{"formula": "HfTiCu", "sg": "I4mm", "xc": "r2SCAN", "V/N [A^3/atom]": 16.9}
{"formula": "smithsonite (zinc carbonate)", "xc": "LDA", "V/N [A^3/atom]": 9.0, "observed": "volume 9.39 Å³/atom (diffraction)"}
{"formula": "WSiC2", "sg": "R3m", "xc": "PBEsol", "V/N [A^3/atom]": 11.5}
{"formula": "TiPtS3Se", "sg": "P3m1", "case": "+1.6% (0001) biaxial strain", "xc": "r2SCAN+D3(BJ)", "V/N [A^3/atom]": 20.2}
{"formula": "W3Al4", "sg": "I4/mmm", "xc": "SevenNet-0 (machine-learned potential)", "V/N [A^3/atom]": 15.2}
{"formula": "C11b Ti2Pd", "case": "uniaxial strain ε = -2.25% along [100]", "xc": "rev-vdW-DF2", "V/N [A^3/atom]": 15.8, "observed": "unstrained Ti2Pd (I4/mmm): volume 16.00 Å³/atom (diffraction)"}
{"formula": "ordered Hg0.4Zn0.6S0.6Se0.4", "sg": "R3m", "xc": "r2SCAN+rVV10+SOC", "V/N [A^3/atom]": 22.7}
{"formula": "monoclinic HfO2", "sg": "P21/c", "case": "+3% uniaxial strain along [001]", "xc": "PET-OMAD-S (machine-learned potential)", "V/N [A^3/atom]": 11.5, "observed": "unstrained HfO2 (P21/c): volume 11.53 Å³/atom (diffraction)"}
{"formula": "Rb2PbI4", "sg": "C2/m", "xc": "HSE06", "V/N [A^3/atom]": 47.5}
{"formula": "BaAuZn2Ga", "sg": "I4mm", "xc": "r2SCAN+rVV10+SOC", "V/N [A^3/atom]": 21.7}
{"formula": "AlNb2C2", "sg": "Immm", "xc": "r2SCAN", "V/N [A^3/atom]": 12.4}
{"formula": "orthorhombic ZnGeN2", "sg": "Pna21", "case": "-2% uniaxial strain along [100]", "xc": "PBEsol", "V/N [A^3/atom]": 11.2, "observed": "unstrained ZnGeN2 (Pna21): volume 11.40 Å³/atom (diffraction)"}
{"formula": "TeSe2", "sg": "C2/m", "xc": "vdW-DF2", "V/N [A^3/atom]": 31.6}
{"formula": "ZrGe2 (zirconium digermanide)", "sg": "Fddd", "xc": "PBEsol", "V/N [A^3/atom]": 17.6, "observed": "ZrGe2 (Cmcm): volume 17.78 Å³/atom (diffraction)"}
{"formula": "ordered Cd0.75Hg0.25Pt", "sg": "I4/mmm", "xc": "PBEsol", "V/N [A^3/atom]": 16.8}
{"formula": "ordered Ga0.75Al0.25P0.5As0.5", "sg": "Fmm2", "xc": "r2SCAN", "V/N [A^3/atom]": 21.5}
{"formula": "Ta3Fe", "sg": "P4/mmm", "xc": "SOGGA", "V/N [A^3/atom]": 15.7}
{"formula": "β-BaHfP2O8", "case": "+1.5% (0001) biaxial strain", "xc": "PBEsol", "V/N [A^3/atom]": 15.2}
{"formula": "NbWV4", "sg": "F-43m", "xc": "HSE06", "V/N [A^3/atom]": 14.4}
{"formula": "ordered Sn0.375Ge0.25Si0.375", "sg": "P3m1", "case": "0.5 GPa", "xc": "PET-OMat-S (machine-learned potential)", "V/N [A^3/atom]": 26.5}
{"formula": "Be2AuGaSe4", "sg": "I-42m", "xc": "r2SCAN", "V/N [A^3/atom]": 20.6}
{"formula": "TaW2Mo", "sg": "Immm", "xc": "TM", "V/N [A^3/atom]": 16.2}
{"formula": "PtTe", "sg": "R-3m", "case": "+2.4% uniaxial strain along [1-100]", "xc": "rev-vdW-DF2", "V/N [A^3/atom]": 24.1, "observed": "unstrained PtTe (R-3m): volume 22.65 Å³/atom (diffraction)"}
{"formula": "Zr2VGaN", "sg": "Cmc21", "xc": "optPBE-vdW", "V/N [A^3/atom]": 15.6}
{"formula": "SrO2 (strontium peroxide)", "sg": "C2/c", "case": "-2.25% (001) biaxial strain", "xc": "PBEsol", "V/N [A^3/atom]": 14.5, "observed": "unstrained SrO2 (I4/mmm): volume 13.76 Å³/atom (diffraction)"}
{"formula": "In2Ga2AlSb5", "sg": "I-4m2", "xc": "PBEsol", "V/N [A^3/atom]": 31.0}
{"formula": "AgAl6", "sg": "C2/m", "xc": "r2SCAN", "V/N [A^3/atom]": 16.2}
{"formula": "CuPt-type In0.5Al0.5P", "xc": "BEEF-vdW", "V/N [A^3/atom]": 23.6}
{"formula": "Cd4Zn2Se5Te", "sg": "P3m1", "case": "at 1 GPa", "xc": "r2SCAN", "V/N [A^3/atom]": 27.3}
{"formula": "Ag2HgSnSeS3", "sg": "Cm", "xc": "r2SCAN", "V/N [A^3/atom]": 25.5}
{"formula": "Rb2HfCl2I4", "sg": "C2/m", "xc": "MS0", "V/N [A^3/atom]": 39.4}
{"formula": "ordered Hf1.5Zr0.5N", "sg": "Amm2", "xc": "mBEEF", "V/N [A^3/atom]": 15.2}